Calculated properties

Formula	Symmetry	System	expt.	Theory	Remark	Result
phi-AgIn2	I4/mcm	+0.75% uniaxial strain along [001]	-	DFT (PBEsol)	-	density of electronic states g(E) within roughly 0.2 eV on either side of the Fermi level 0.385 states/eV per atom
tetragonal Cs2 Ge1 Se4 Zn1	P4/nbm, no. 125	-	-	SevenNet-0 (machine-learned potential)	without LO-TO splitting	ω_max(Γ) 245 cm^-1
α-PbO2-type GeO2	-	-	GeO2 (rutile, P42/mnm): band gap 4.6 eV (single crystal, spectroscopic ellipsometry)	DFT-LDA	-	calculated smallest direct gap 1.697 eV
tetragonal ordered Mg0.6Hg0.4S	I-4m2, no. 119	in the unit cell of Mg3Hg2Se5	-	r2SCAN meta-GGA	-	bulk modulus K 31 GPa
B2 CoGa	-	-	-	DFT (PBEsol)	-	density of electronic states g(E) within roughly 0.2 eV on either side of the Fermi level 0.705 states/eV per atom; mean magnitude of the group velocity on the Fermi surface 2.647 10⁵ m/s
CdSnSeTe	-	sheet, -1% biaxial strain in its plane	-	r2SCAN meta-GGA	-	lowest q = 0 optical phonon frequency ν_opt (minus sign if imaginary) 18.70 cm^-1
triclinic Br2 I2 Li2 Zn1	P1, no. 1	-	-	r2SCAN meta-GGA	-	transverse acoustic velocity v_T in polycrystalline form 1.328 km s⁻¹; Debye temperature from elastic wave velocities 140.1 K
rhombohedral Hf2 N2 Zr1	R3m, no. 160	2.5 GPa	-	LAK	-	reflectivity R(λ = 589 nm) 47.78 %; real refractive index (589 nm) 2.687; Im(ñ) at 589 nm 2.644; real refractive index (193 nm) 2.460; Im(ñ) at 193 nm 1.505
trigonal C1 Cr1 V1	P-31m, no. 162	-	-	DFT (PBEsol)	-	bulk modulus K 288 GPa
trigonal F6 Mg1 Sr1 Zn1	P312, no. 149	(0001) plane strained biaxially by -1%	-	DSH	-	calculated smallest direct gap 11.96 eV
Ca2Cu2ZnO2S2	I4/mmm	-3% biaxial strain in the (100) plane	-	WC	-	calculated band gap E_g 1.00 eV
tetragonal Ge1 Mg1 S2	P4/mmm, no. 123	-	-	r2SCAN meta-GGA	-	shear modulus (VRH average) 52.25 GPa; Young's modulus (Voigt–Reuss–Hill average) 126.8 GPa; elastic modulus C11 144.8 GPa; elastic modulus C12 52.67 GPa; elastic modulus C13 24.92 GPa; elastic modulus C33 169.1 GPa